| formula | symmetry | case | experimental value | theory | result |
|---|---|---|---|---|---|
| Rh3CoO6 | Amm2 | - | - | PBE+U | volume 11 A^3/atom |
| monoclinic Fe<sub>7</sub>Co<sub>6</sub>Ni | P2/m, monoclinic | +1% biaxial strain in the (001) plane | - | WC | density of states within about 0.4 eV of the Fermi energy 0.838 states/eV per atom; spin polarization near the Fermi level -62.53 %; largest atomic spin magnetic moment 2.816 μ_B |
| trigonal CdIn<sub>2</sub>HfO<sub>4</sub> | P-3m1, trigonal | - | - | r²SCAN+rVV10 | ΔH<sub>f</sub> -1.8 eV atom⁻¹ |
| wurtzite GaN | - | +3% biaxial strain in the (0001) plane | unstrained GaN (P63mc): volume 11.52 Å³/atom (diffraction) | PBEsol | volume 12 A^3/atom |
| BaTiS3 | R3m | - | - | SCAN | ΔH<sub>f</sub> -1.9 eV atom⁻¹ |
| luberoite (Pt<sub>5</sub>Se<sub>4</sub>) | - | -4.5% biaxial strain in the (001) plane | - | r²SCAN | density of states within about 0.4 eV of the Fermi energy 0.277 states/eV per atom; E(ε) − E(0) 64.99 meV per atom; mean biaxial stress (tension positive) -13.09 GPa |
| rhombohedral Co<sub>3</sub>PdGeSi<sub>3</sub> | R3, rhombohedral | -3.6% uniaxial strain along [0001], other dimensions held | - | PBE | mean NN distance 2.348 angstrom; distance from silicon to the closest atom in its first coordination shell 2.331 angstrom; maximum first-shell bond length around silicon 2.949 angstrom |
| rock-salt HfN | - | - | - | PW91 | density of states within about 0.2 eV of the Fermi energy 0.301 states/eV per atom; Fermi-surface average of v<sub>F</sub> 10.99 10⁵ m/s |